We ran HSE06 on tetragonal Na₃UO₄ [#139] and found that its net magnetic moment μ is 0.1 μB/atom.
We ran MS1 on monoclinic SrGe₂Br₅Cl [#8] (remark: doubtful) and found that its electron effective mass m* is 0.74 m_e.
We ran SCAN on monoclinic MgPb₂SnS₄ [#10] (+2.4% uniaxial strain along [100]) and found that its energy difference ΔE with respect to the unstrained lattice is 2.734 meV atom⁻¹ and its uniaxial stress σ (positive in tension) is 1.603 GPa.
When TaNiSi [F-43m] (+2% biaxial strain in the (001) plane) is calculated with r2SCAN+rVV10, the mean density of states in a window of roughly ±0.2 eV centred on EF is 0.697 states/eV per atom, the average vF is 3.932 10⁵ m/s, the isotropically averaged Drude plasma energy is 4.661 eV, the in-plane Drude plasma frequency is 4.613 eV, the unscreened plasma frequency along c is 4.756 eV and the ⟨ρλ⟩ (orientational average) is 9.610 10⁻¹⁶ Ω m².
We ran AM05 on rhombohedral RbIO₃ [#160] and found that its calculated direct band gap is 2.847 eV. Measurements on it find a band gap of 4.0 eV (powder).
We ran HISS on hexagonal Sr₂NiAuP₂ [#187] and found that its volume per atom is 21 Å^3/atom.
We ran r2SCAN on rhombohedral Sr₂PtPd₃ [#166] and found that its min. optical phonon freq. at Γ (imag. as negative) is 78.51 cm⁻¹.
When hexagonal PtBa [#194] is calculated with r2SCAN, the volume per atom is 30 Å^3/atom. Measurements on it find a volume of 30.01 Å³/atom (293 K, diffraction).